According to r²SCAN, CaLaY2S4 (P2/m, No. 10) has a ρλ along the worst axis of 18.1 ×10⁻¹⁶ Ω m².

According to r²SCAN, Sc4Sb3Se (Cmmm, No. 65) has a NN Sc–Se separation of 2.85 Å and a NN Sc–Sb separation of 2.89 Å.

At the r²SCAN+rVV10 level, NpSnCl5 (P2_1/m, No. 11) shows an energy above the convex hull of 86 meV/atom, a cohesive energy of 4.02 eV per atom, a calculated density of 4.56 g/cm³ and a ΔH_f (incl. SOC) of -1.846 eV per atom.

At the r²SCAN level, SrPdRuO6 (P312, No. 149) shows an ε_2^inter(0.5 eV) of 4.9, an ε_2^inter(0.75 eV) of 1.1, an ε_2^inter(1 eV) of 2.9, an ε_2^inter(1.25 eV) of 4.8, an ε_2^inter(1.5 eV) of 3.5 and an ε_2^inter(2 eV) of 5.9.

At the r²SCAN level, KBaVO4 (Pnma, No. 62) shows a dE_g/dP of 10.2 meV/GPa, a calculated dE_g/d ln V of -0.53 eV, a calculated direct-gap volume deformation potential a_V of -0.71 eV and a bulk modulus (K) of 52.2 GPa.

In the lab, CuAl2O4 (Fd-3m) shows a volume of 9.33 Å³/atom (diffraction). According to r²SCAN+U, CuAl2O4 (Cm, No. 8) has a volume of 9.4 A^3/atom.

According to r²SCAN, Cu4Zn5Ga (C2/m) has a ΔE_f of -0.06 eV per atom.

According to r²SCAN+rVV10, KLiZrCl6 (P-31c, No. 163) has an avg. Bader vol. (K) of 21.6 Å3, an avg. Bader vol. (Li) of 3.6 Å3, an avg. Bader vol. (Zr) of 11.6 Å3 and an avg. Bader vol. (Cl) of 33.9 Å3.

According to r²SCAN, BaPdAgGe2 (I-4m2) has an absorption cross section per unit volume of a small sphere in water from 400 to 700 nm of 24 μm²/μm³ and an absorption cross section per unit volume of a small sphere in water from 700 to 1350 nm of 8.2 μm²/μm³.

At the r²SCAN level, La2Ir3CuP4 (P-4m2, No. 115) shows a DOS at E_F with SOC of 0.47 per eV per atom and a binding energy per atom relative to free atoms (SOC included) of 5.48 eV per atom.

According to r²SCAN, VRh2Cu (P4/mmm) has a V 3d orbital occupancy per atom of 3.8, a centre of gravity of the occupied V 3d states with respect to the Fermi energy of -2.66 eV, a Rh 4d orbital occupancy per atom of 8.3, a centre of gravity of the occupied Rh 4d states with respect to the Fermi energy of -3.03 eV, a Cu 3d orbital occupancy per atom of 9.7 and a centre of gravity of the occupied Cu 3d states with respect to the Fermi energy of -3.02 eV.

At the r²SCAN level, MgTiPd2Al2 (P-3m1, No. 164) shows an avg. Bader vol. (Mg) of 5.6 Å3, an avg. Bader vol. (Ti) of 11.5 Å3, an avg. Bader vol. (Pd) of 28.6 Å3 and an avg. Bader vol. (Al) of 10.5 Å3.

At the r²SCAN+rVV10 level, RbYI4 (C2/c, No. 15) shows a ΔE_f of -1.61 eV per atom.

According to r²SCAN+rVV10, SrCa8As6 (R-3) has an elastic constant C11 of 78.0 GPa, an elastic constant C12 of 35.7 GPa, an elastic constant C13 of 31.8 GPa, an elastic constant C33 of 40.6 GPa, an elastic constant C44 of 34.7 GPa and an elastic constant C14 of 0.0 GPa.

At the r²SCAN level, ZrNiRhGa (I-4m2, No. 119) shows an unscreened plasma energy of the conduction electrons of 2.00 eV, a minimum unscreened ħω_p over polarizations of 1.66 eV, a lowest plasmon energy ħω_pl of 15.42 eV, a solar absorptance at zero transmittance of 46 %, a VLT (10 nm film) of 15 % and a hyperbolic spectral bandwidth Δ(ħω) of 0.00 eV.

At the r²SCAN level, Nb3WRe (Cmcm, No. 63) shows a reflectance at 450 nm of 57 %, a reflectance at 550 nm of 58 %, a reflectance at 633 nm of 61 % and a reflectance at 650 nm of 61 %.